First-principles data

AuSbH4 (Cmmm), external pressure of 4.5 GPa by PBE+D3(BJ) (remark: doubtful: the k-mesh, or the interpolation on it, may be too coarse) => density of states within about 0.2 eV of the Fermi level 0.187 states/eV per atom
AuAgSc2 (Fm-3m) by optB88-vdW => lowest optical phonon at the zone centre (negative if imaginary) 61.19 cm⁻¹
WNb2Mo3Co7 (R3m) by SevenNet-l3i5 (machine-learned potential) (remark: without LO-TO splitting) => highest zone-center phonon frequency 387 cm-1
HfTa2TiO8 (Pm), external pressure of 8 GPa by MACE-MPA-0 (machine-learned potential) => volume 11.5 Å³/atom
Ti6BSi2 (P-62m), +0.8% isotropic strain within the (0001) plane by r²SCAN => volume 14.7 Å³/atom; vs experiment: unstrained Ti6BSi2 (P-62m): volume = 14.86 Å³/atom (diffraction)
NiGa2S2Se2 (C2) by GGA-PBEsol => mean distance from the Ni site to its 4 nearest neighbours 2.272 Å
C15 CaAl2 by vdW-DF-cx => computed band gap 0.00 eV
YScInN3 (P3m1) by GGA-PBE => lowest optical phonon at the zone centre (negative if imaginary) 99.04 cm⁻¹, mean electronic relative permittivity 9.355